Computed values

| Formula | Space group | Case | lab value | Theory | Result |
|---|---|---|---|---|---|
| zinc-blende CdTe | F-43m | +1.5% shear strain between [001] and [110] | unstrained CdTe (zinc blende, F-43m): band gap 1.5 eV | MN15 | calculated minimum direct band gap 2.373 eV; strain energy Es 0.425 meV/atom; shear stress τ 0.271 GPa |
| rock-salt CaTe | Fm-3m | -1.2% biaxial strain in the (001) plane | - | GW (G0W0 from PBE) | calculated minimum direct band gap 3.890 eV |
| Y2C3N6 | C2/m, #12 | (001) in-plane biaxial strain of -1.5% | - | HISS | calculated minimum direct band gap 4.309 eV; strain energy Es 3.273 meV/atom; mean in-plane stress (negative in compression) -2.843 GPa |
| Ruddlesden-Popper Ba2SnO4 | I4/mmm, #139 | +4.5% [100] uniaxial strain, lateral dimensions fixed | - | GW (G0W0 from HSE06) | calculated minimum direct band gap 4.968 eV |
| tetragonal scheelite BiVO4 | I41/a | +3% biaxial strain in the (110) plane, other dimensions held | - | HISS | calculated minimum direct band gap 4.014 eV |
| Ga2AlPAs2 | P3m1, #156 | (0001) in-plane biaxial strain of +1.5% | - | hybrid DFT (HSE06) | calculated minimum direct band gap 1.827 eV |
| ScGaAl2N4 | P-42m, #111 | (001) in-plane biaxial strain of +1.5% | - | hybrid DFT (HSE06) | calculated minimum direct band gap 4.552 eV |
| BaBi2S4 | Cmcm, #63 | with the lattice vectors of SrBi2S4 | - | hybrid DFT (HSE06) | calculated minimum direct band gap 1.461 eV |
| 1T-PtS2 | - | - | - | SCAN+rVV10 | calculated minimum direct band gap 1.315 eV |
| γ-InSe | R3m | - | smallest direct gap 1.35 eV (rhombohedral) | r2SCAN+D4 | calculated minimum direct band gap 0.845 eV |
| cubic KTaO3 | - | +2.4% [001] uniaxial strain, lateral dimensions fixed | unstrained KTaO3 (Pm-3m): smallest direct gap 4.35 eV (single crystal, spectroscopic ellipsometry) | GW (G0W0 from PBE) | calculated minimum direct band gap 3.999 eV |
| BaSiF6 | Fm-3m, #225 | (001) in-plane biaxial strain of +1.5% | - | mTASK | calculated minimum direct band gap 11.26 eV |
| HfSe2 | R-3m, #166 | external pressure of 1 GPa | HfSe2 (1T, P-3m1) at ambient pressure: smallest direct gap 2.02 eV (reflectivity) | MS2 | calculated minimum direct band gap 1.559 eV |
| Cu2CdGeS2Se2 | C2, #5 | - | - | r2SCAN+rVV10+SOC | calculated minimum direct band gap 0.452 eV |
| ZnTe | - | under uniaxial strain of +1% in the [111] direction | unstrained ZnTe (zincblende, F-43m): band gap 2.3 eV | DFT (r2SCAN) | calculated minimum direct band gap 1.731 eV |
| SrSiAs2 | I-42d, #122 | - | - | mBEEF | calculated minimum direct band gap 1.754 eV |